Simulation summary

[PBE+D3(BJ)] SnCuO2 (space group #99), ε_[001] = +3%, uniaxial: a-axis lattice constant = 3.846 Å, density = 5.752 g/cm^3, average distance from each atom to its closest neighbor = 2.031 Å, shortest Cu nearest-neighbour distance = 1.957 Å, longest Cu bond length in the first coordination shell = 1.957 Å, mean lateral strain ε_lat = -0.331 %
[AM05] PbTi2HfO6 (space group R32): net magnetic moment μ = 0.13 μB per atom
[r²SCAN+D3(BJ)] GeBr4 (space group #14), P = 3 GPa: volume per atom = 28.1 A^3/atom [measured: GeBr4 (P21/c) at ambient pressure: volume = 34.68 Å³/atom (93 K, diffraction)]
[DFT (PBE)] TaK2SbO6 (space group #123), P = 10 GPa: a-axis lattice constant = 3.953 Å, c-axis length = 7.868 Å, density = 6.441 g/cm^3, average distance from each atom to its closest neighbor = 2.132 Å, avg. NN distance at the Sb site (6 neighbors) = 1.971 Å